Calculated properties

Formula; Space group; Case; Theory; Remark; Result; experimental value
Sr8Zn4Ta3SbO20F4; P1; (100) surface; r2SCAN+rVV10; -; γ_surf 1.24 J/m^2; -
hcp copper(10-11) slab; P63/mmc; -; r²SCAN; -; γ_surf 1.66 J/m^2; Cu (Fm-3m): mean surface energy 1.72 J/m² (at melting point)
tetragonal Mg8Cd7PbSn16P32(112) slab; P-4; -; r²SCAN; may be polar; γ_surf 0.76 J/m^2; -
LiAlTe2; I-42d; -; DD-RSH-CAM with spin-orbit coupling; -; calculated energy gap 3.31 eV; -
orthorhombic Bi2OS2; Pnma; -; HSE; -; calculated energy gap 1.94 eV; Bi2OS2 (tetragonal layered, CeOBiS2 type, P4/nmm): band gap 0.99 eV (powder, diffuse reflectance)
LiNd2I3; I4/mmm; -; r²SCAN; -; "G 12 GPa; Young's modulus 31 GPa"; -
CsBiTe2; R-3m; -; HSE; -; "calculated E_g (direct) 1.85 eV; calculated energy gap including spin-orbit interaction 0.79 eV"; -
monoclinic Ta-Ir-Al compound Ta4Ir5Al; P2/m; -; r²SCAN; -; magnetic moment 0.00 μ_B/atom; -